1. rhombohedral ordered Mg₀.₅Hg₀.₅S (R3m): DFT (PBEsol) conduction-band effective mass 0.10 mₑ
2. orthorhombic RhV (Cmcm): DFT (PBEsol) volume per atom 13.2 Å³/atom; vs experiment: RhV (P4/mmm): volume = 13.58 Å³/atom (diffraction)
3. Rb2PdF3Br (Amm2): r2SCAN meta-GGA θD^el 177.1 K
4. rhombohedral CaB₂SiO₆ (R3̄), (112̄0) biaxial strain, ε∥ = +2%, ε⊥ = 0: HSE06 hybrid DFT computed direct gap Eg,dir 7.851 eV
5. tetragonal AlIn₂La (P4/mmm): rVV10 volume per atom 26.3 Å³/atom
6. FeSi2 (Fm-3m), +2.4% biaxial strain in the (001) plane: MS2 D(E) averaged from about 0.2 eV below to about 0.2 eV above EF 0.881 states/eV per atom, mean carrier speed at the Fermi energy 4.110 10⁵ m/s, E_strained − E_unstrained 5.223 meV per atom, average of the two in-plane principal stresses (tension taken as positive) 3.234 GPa
7. monoclinic ordered Sc₀.₃₇₅In₀.₃₇₅Ga₀.₂₅N (P2/m), (010) biaxial strain, ε∥ = +2.4%, ε⊥ = 0: DFT-LDA computed VBM–CBM gap 0.91 eV
8. tetragonal Y₄AsS₃ (I4/mmm): PET-MAD-S 1.6 (machine-learned potential) lowest optical-branch frequency at the BZ center (negative for an imaginary mode) 76.42 1/cm
9. orthorhombic CaSr₅GeO₈ (Immm): vdW-DF (remark: doubtful) hole effective mass (harmonic mean over directions) 1.281 mₑ
10. Ca2SbBr (P4/mmm): AM05 ΔEf -1.44 eV per atom
11. CuBS2 (I-42d): r2SCAN+D4 static k value 9.0
12. monoclinic Sn₃S₄Se₂ (C2/m), -3% strain applied along the [010] axis: HSE06+D3(BJ) lowest optical-branch frequency at the BZ center (negative for an imaginary mode) 50.87 1/cm